At the HSE06@PBE level, WSeTe in P3m1 shows a computed min. direct gap of 1.088 eV. According to HSE06@PBE, Na3BN2 in P21/c (+1.6% biaxial strain in the (100) plane) has a computed min. direct gap of 2.971 eV. At the PBE level, a sheet of InSe shows a computed min. direct gap of 1.522 eV. At the HSE06 level, ordered Hf0.25Zr0.25Ti0.5O2 in No. 89 shows a computed min. direct gap of 4.684 eV. At the PBEsol level, ordered Sc0.5Ga0.5N in No. 156 (at the lattice parameters of InGaN2) shows a computed min. direct gap of 2.092 eV. According to PW91, tetragonal HfO2 has a computed min. direct gap of 4.858 eV. As measured, HfO2 (monoclinic, P21/c) has a smallest direct gap of 5.61 eV (powder, 300 K, diffuse reflectance). According to HSE06@PBE, Ga2BP3 in No. 44 ((001)-plane biaxial strain: +3%) has a computed min. direct gap of 1.879 eV. At the r2SCAN level, K3B2Nb3O12 in P31m (+1.6% biaxial strain in the (0001) plane) shows a computed min. direct gap of 2.441 eV. At the HSE06@PBE level, Ga3AlN4 in Cm (-1% biaxial strain in the (001) plane) shows a computed min. direct gap of 3.564 eV. Measurements on Ga3AlN4 (alloy, P63mc) find a band gap of 3.95 eV (film, 106 nm, 300 K, spectroscopic ellipsometry). According to HSE06, ordered Hf0.5Zr0.25Ti0.25O2 in No. 21 has a computed min. direct gap of 4.569 eV. According to GLLB-SC, OsRuAs4 in No. 10 (uniaxial [001] strain of -0.75%) has a computed min. direct gap of 1.208 eV. At the HSE06 level, HfSnS4 in No. 10 shows a computed min. direct gap of 1.363 eV. According to HSEsol, ZrSe2 in No. 137 has a computed min. direct gap of 1.194 eV. In the lab, ZrSe2 (P-3m1) shows a smallest direct gap of 1.61 eV. At the HSE06 level, a sheet of InGaSe2 (+4% biaxial strain in its plane) shows a computed min. direct gap of 1.864 eV. At the r2SCAN level, Mg3CdZn2S6 in P3m1 shows a computed min. direct gap of 2.558 eV. At the HSEsol level, ordered Ta0.25Nb0.75P in No. 5 ((001)-plane biaxial strain: -1.5%) (remark: doubtful: the step to a band edge, which was taken from another method's bands, may not hold here) shows a computed min. direct gap of 0.256 eV. According to PBE, GaP in R-3m (+3.6% biaxial strain in the (0001) plane) has a computed min. direct gap of 0.657 eV. Measurements on unstrained GaP (phase not stated) find a smallest direct gap of 2.77 eV (4 K). At the PBE+D3(BJ) level, corundum-type In2O3 in No. 167 (uniaxial [11-20] strain of +1.5%) shows a computed min. direct gap of 1.159 eV. As measured, unstrained In2O3 (cubic, Ia-3) has a band gap of 2.8 eV. According to r2SCAN, ZnSiO3 in No. 155 (uniaxial [11-20] strain of +4.5%) has a computed min. direct gap of 4.106 eV. At the PBEsol level, scheelite LaNbO4 shows a computed min. direct gap of 4.253 eV. In the lab, LaNbO4 (monoclinic fergusonite, C2/c) shows a band gap of 4.35 eV (powder, UV-vis diffuse reflectance). According to PBEsol+D3, an isolated sheet of CdCl2 has a computed min. direct gap of 4.013 eV. According to HSEsol, CuBiAsCl in No. 156 has a computed min. direct gap of 1.457 eV. At the PBE level, ordered W0.5Mo0.5S2 in No. 187 shows a computed min. direct gap of 1.470 eV. Experiment gives W0.5Mo0.5S2 (alloy, 2H, P63/mmc) a smallest direct gap of 1.94 eV (80 K, reflectance spectroscopy). At the PBE level, Cd2ZnS2Se in No. 44 (-2.4% biaxial strain parallel to (010), zero out-of-plane strain) shows a computed min. direct gap of 0.958 eV.